DFT results

Calculations on Nb3Se5Cl7 in P21/m, no. 11 with vdW-DF2 yield a volume of 28 Å³/atom. Experiment gives it a volume of 24.81 Å³/atom (diffraction).

Calculations on Cd4P2I3 in Pbca, no. 61 with optB86b-vdW yield a volume of 29 Å³/atom. Experiment gives it a volume of 28.83 Å³/atom (diffraction).

Calculations on Bi4Pb7Se13 in C2/m, no. 12 with vdW-DF-cx yield a volume of 29 Å³/atom. In experiments on it, the volume is 28.80 Å³/atom (300 K, diffraction).

Calculations on TbInO3 in P63cm with r2SCAN+rVV10 yield a volume of 14 Å³/atom. Experimentally, it has a volume of 14.14 Å³/atom (273 K, diffraction).